At the DFT-PBE level, YCd4O(BO3)3 (Cm) shows a volume of 12.3 Å^3/atom. In experiments on it, the volume is 11.94 Å³/atom (293 K, diffraction).
According to DFT-r2SCAN, enargite-type copper(I) tetrathiophosphate has a volume of 17.1 Å^3/atom. Measurements on it find a volume of 17.52 Å³/atom (diffraction).
According to r2SCAN+D3, modified-fluorite ruthenia has a volume of 9.4 Å^3/atom. In the lab, RuO2 (P42/mnm) shows a volume of 10.46 Å³/atom (diffraction).
At the revTPSS level, K2NiF4-type SRO214 shows a volume of 13.6 Å^3/atom. As measured, it has a volume of 13.60 Å³/atom (diffraction).
According to r2SCANh, CaMg2 (P63/mmc) has a volume of 28.4 Å^3/atom. As measured, it has a volume of 28.62 Å³/atom (diffraction).
At the PBE0 level, hexagonal tungsten tetraboride (No. 194) shows a volume of 8.2 Å^3/atom.
At the r2SCAN+D4 level, trigonal chromium heminitride (No. 162) shows a volume of 10.2 Å^3/atom. In experiments on Cr2N (P-31m), the volume is 9.97 Å³/atom (diffraction).
At the rev-vdW-DF2 level, wadeite-type potassium tetrasilicate shows a volume of 12.2 Å^3/atom. In experiments on K2Si4O9 (P63/m), the volume is 12.00 Å³/atom (diffraction).